We ran DFT-PBEsol on CdHg2Te3 [Imm2] ((001) plane strained biaxially by +2.4%, remaining dimensions unchanged) and found that its average nearest-neighbor distance ⟨dNN⟩ is 2.862 Å, its shortest Cd nearest-neighbour distance is 2.860 Å and its first-shell Cd bond distance (max.) is 2.862 Å.
When FeCo2Mn [Pmmm] is calculated with PET-OMat-S (machine-learned potential) (remark: without LO-TO splitting), the ω_max(Γ) is 267 cm^-1.
We ran DFT-PBE on GeWO5 [Pmma] (+1% [100] uniaxial strain) and found that its energy difference ΔE with respect to the unstrained lattice is 0.808 meV atom⁻¹ and its uniaxial stress σ (positive in tension) is 2.514 GPa.
When a sheet of ZrSSe is calculated with DFT-PBE (remark: without LO-TO splitting), the ω_max(Γ) is 311 cm^-1.
We ran DFT-PBEsol on Fe3CoPt3 [Cm] and found that its magnetic moment is 1.58 μB/atom.
When Pt3PdGe2Si2 [Pm] is calculated with r2SCAN+rVV10 (remark: doubtful: it includes the strain energy of another functional's geometry), the E_f is -0.57 eV/atom.
We ran HSE06@PBE on SiGeN2F2 [Cmmm] (at p = 1.5 GPa) and found that its calculated lowest direct band-gap energy E_dir is 3.176 eV.
We ran GFN1-xTB (tight binding) on diamond-cubic Ge [Fd-3m] (at 1.5 GPa) and found that its volume per atom is 23.9 Å³ per atom. Experiment gives Ge (Fd-3m) at ambient pressure a volume of 22.64 Å³/atom (298 K, diffraction).
When TiSiO4 [I41md] (+0.75% biaxial strain in the (100) plane) is calculated with DFT-PBE, the effective mass of electrons is 2.05 mₑ.
We ran DFT-PBEsol on SrNi2Ge2 [I4/mmm] and found that its E_f is -0.55 eV/atom.
When CsCrF3 [C2/m] is calculated with DFT-PBEsol, the largest atomic spin magnetic moment is 3.641 μ_B.
We ran PET-OMat-S (machine-learned potential) on SmTe [P63/mmc] (starting from the wurtzite structure) and found that its volume per atom is 38.5 Å³ per atom.
We ran rev-vdW-DF2 on Ta3SiGe4 [P-43m] and found that its volume per atom is 24.6 Å³ per atom.
We ran MACE-MPA-0 (machine-learned potential) on SnGeBi4Te8 [C2/m] and found that its volume per atom is 32.9 Å³ per atom.
When LaScO3 [P3m1] is calculated with rSCAN (remark: doubtful: it includes the strain energy of another functional's geometry), the E_f is -3.60 eV/atom.
When CdZn4S5 [R3m] is calculated with PW91, the volume per atom is 21.5 Å³ per atom.
We ran WC on cotunnite-type CaH2 [Pnma] (-1.6% biaxial strain in the (010) plane) (remark: doubtful) and found that its hole conductivity effective mass (directional harmonic mean) is 2.584 mₑ.
We ran PET-OMat-S (machine-learned potential) on Ni3AuCu2Sn2 [Pm] and found that its minimum optical phonon frequency ω_min at the Γ point (imaginary modes negative) is 46.92 cm^-1.
When Ba2FeVO6 [Pmm2] (under biaxial strain of -4.5% in the (100) plane) is calculated with PET-OMat-S (machine-learned potential), the energy difference ΔE with respect to the unstrained lattice is 33.94 meV atom⁻¹ and the direction-averaged in-plane stress σip (positive for tension) is -10.12 GPa.
We ran HSEsol on Cd4Hg2SeS5 [P3m1] (under biaxial strain of +1.5% in the (11-20) plane) (remark: doubtful: it includes the strain energy of another functional's geometry) and found that its energy difference ΔE with respect to the unstrained lattice is 4.409 meV atom⁻¹.
When Mg5Se2Te3 [R-3m] is calculated with DFT (LDA), the effective mass of electrons is 0.24 mₑ.
When Mo3VS4Se4 [P3m1] (under biaxial strain of +0.5% in the (0001) plane) is calculated with PBE+D3(BJ), the magnetic moment is 0.07 μB/atom.
We ran MACE-MPA-0 (machine-learned potential) on IrPt2NiSi4 [Pm] and found that its volume per atom is 14.3 Å³ per atom.
We ran HSE06@PBE on K2TaSbO6 [Fm-3m] and found that its calculated lowest direct band-gap energy E_dir is 4.151 eV.
When InGaAlN3 [Imm2] is calculated with DFT-PBE, the volume per atom is 10.5 Å³ per atom.
We ran hybrid DFT (HSE06) on MoTiTe4 [P4/mmm] (under biaxial strain of -1.5% in the (001) plane) and found that its magnetic moment is 0.50 μB/atom.
When AlBN2 [P3m1] (+2.4% [0001] uniaxial strain) is calculated with BLYP, the average ε∞ is 4.782, the orientationally averaged refractive index in the long-wavelength limit is 2.187 and the birefringence Δn (ne − no) is 0.036.
When TaRuO4 [P21/c] is calculated with DFT-PBEsol, the volume per atom is 10.1 Å³ per atom.
We ran optB88-vdW on CdMnSSe [Cm] (under biaxial strain of -1% in the (001) plane) and found that its magnetic moment is 1.25 μB/atom.
When InGaSe2 [P4/mmm] is calculated with DFT (LDA), the K0 is 68 GPa.
We ran optB88-vdW on CdZn2S2Se [I-4m2] (+1% [100] uniaxial strain) and found that its volume per atom is 23.4 Å³ per atom.
When body-centered cubic Pd is calculated with DFT-PBEsol (remark: doubtful: the cell is unstable against strain in DFT), the stiffness matrix element C11 is 173.9 GPa, the stiffness matrix element C12 is 210.8 GPa and the stiffness matrix element C44 is 117.1 GPa.